Calculated properties

Bi2Ca2O8PSb (space group Cm) was studied in optB88-vdW (remark: doubtful: it includes the strain energy of another functional's geometry), where its formation energy equals -1.91 eV per atom.
The (100) surface plane of Si4W3 (space group I4/mmm) (6.3 Å thin film) was studied in BLYP, where its density of states within about 0.2 eV of the Fermi level equals 0.680 states/eV per atom.
The (11-20) surface of HfNi2As2 (space group P-3m1) (5.9 Å film) was studied in HSE06, where its calculated band gap equals 0.00 eV.
Se at the P position (site 1 of 3) in P3W2 (space group C2/m) (1 out of 18) was studied in HSE06, where its density of states within about 0.4 eV of the Fermi level equals 0.246 states/eV per atom.
Ni2Rh3 (space group I4/mmm) was studied in HSE06, where its density of states within about 0.4 eV of the Fermi level equals 0.916 states/eV per atom.
A neutral Hf monovacancy in HfO4Sn (space group I-4m2) (30-site supercell, all Δμ = 0 relative to the elemental phases) was studied in MACE-MPA-0+D3(BJ) (machine-learned potential), where its formation energy equals 17.26 eV.
Within r2SCAN, Cl substituting for Si (site 1 of 3) in orthorhombic BaSi2 (space group Pnma) (3.12% Cl) is found to have a net spin moment of the cell of 1 μB and a largest spin moment on one atom of 0.124 μB.
Within LDA, Au at the vanadium position in L12 Co3V (1 out of 8) is found to have a density of states within about 0.4 eV of the Fermi level of 1.214 states/eV per atom.
Within PBEsol, a thin film exposing the (110) face of KNa2Sb (thickness ≈ 8 Å) is found to have an ionization energy of 3.35 eV.
As measured, CuInTe2 (I-42d) has a volume of 29.33 Å³/atom (diffraction). Within r2SCAN, CuInTe2 (space group Pmn21) is found to have a volume of 30.5 Å³ per atom.
A neutral Zn vacancy in Zn2Ga3AlO8 (space group R-3m) (28-atom cell) was studied in r2SCAN, where its mean outward shift of the defect site's first shell of neighbours equals 0.095 Å and its largest shift of a host atom equals 0.117 Å.
Au at the Cu position in Al2CoCuNi (space group P3m1) (1 out of 6) was studied in PET-OMAD-S (machine-learned potential), where its substitution energy equals -0.40 eV.
The (110) surface plane of AuIn3Zr4 (space group P4/mmm) (6.6 Å thin film) was studied in r2SCAN, where its mean distance to the nearest neighbour equals 3.038 Å, its distance between the film's outermost nuclei equals 4.717 Å and its shortest distance between two atoms equals 2.901 Å.
Within HSE06, Mo7NbTa (space group Fmm2) is found to have a density of states within about 0.4 eV of the Fermi level of 0.392 states/eV per atom and an energy of mixing from NbMo8 and NbTa8 in the I4/mmm structure of -51.51 meV/atom.
The (10-10) surface plane of CaO (space group P63/mmc) (10.3 Å thin film) was studied in HSE06, where its ionization energy equals 4.81 eV.
Ru4Ta3Ti (space group Im-3m) was studied in PBEsol, where its formation energy equals -0.39 eV per atom.